C4H12N2O10P2V2 (P21/c): theory against experiment

Volume: calculated: r2SCAN+U+rVV10 8.88 Å³/atom | experiment: 9.08 Å³/atom (293 K, diffraction)